When zincblende indium mononitride (-1.2% strain applied along the [111] axis) is calculated with PET-MAD-S 1.6+D3(BJ) (machine-learned potential), the volume per atom is 15.4 Å³/atom. Measurements on unstrained InN (P63mc) find a volume of 15.39 Å³/atom (diffraction).